Computed values

| Formula | Symmetry | Case | Theory | Result | experiment |
|---|---|---|---|---|---|
| rhombohedral ordered AlAs0.6Sb0.4 | R3m | on the lattice of Ga5As3Sb2 | HSE06 | calculated smallest direct gap 1.389 eV | - |
| monoclinic CdZn2SSe2 | Cm | +1% uniaxial strain along [100] | TASK | calculated smallest direct gap 2.528 eV | - |
| YInSc2Al2N6 | Cm | - | RS-DDH | calculated smallest direct gap 2.546 eV | - |
| trigonal Sc2InN3 | P-3m1 | at 4 GPa | GW (G0W0@PBE) | calculated smallest direct gap 3.095 eV | - |
| tetragonal Mg2NaAlTe4 | I-42m | on the lattice of Mg2AgAlTe4 | DD-PBE0 | calculated smallest direct gap 3.714 eV | - |
| rhombohedral gallium(II) telluride | R-3m | - | TM | calculated smallest direct gap 0.746 eV | GaTe (P63/mmc): smallest direct gap 1.45 eV (film, optical transmission) |
| CuPt-ordered In0.5Al0.5P | R3m | -2% biaxial strain in the (0001) plane | PBEsol+D3 | calculated smallest direct gap 1.471 eV | In0.5Al0.5P (zincblende random alloy, F-43m): smallest direct gap 2.6 eV (film, low-temperature optical absorption) |
| orthorhombic ordered In0.2Al0.8Sb | Imm2 | - | r²SCANh | calculated smallest direct gap 1.842 eV | - |
| rhombohedral ScIn2AlN4 | R-3m | - | HSE06 | calculated smallest direct gap 2.919 eV | - |
| orthorhombic InSbS3 | Cmc21 | +1.2% uniaxial strain along [010] | HSE06+D3(BJ) | calculated smallest direct gap 1.768 eV; E_strain 0.481 meV per atom; axial stress under uniaxial loading (tensile positive) 0.542 GPa | - |
| rhombohedral ordered In0.75Al0.25N | R3m | - | DD-r²SCANH+SOC | calculated smallest direct gap 1.273 eV | - |
| high-temperature hexagonal barium monoaluminate | - | +1.5% uniaxial strain along [1-100] | B3LYP+SOC | calculated smallest direct gap 5.981 eV; E_strain 1.219 meV per atom; axial stress under uniaxial loading (tensile positive) 1.699 GPa | BaAl2O4 (P63): optical gap 6.5 eV (roughly, at 10 K, by ultraviolet excitation spectroscopy, on a powder) |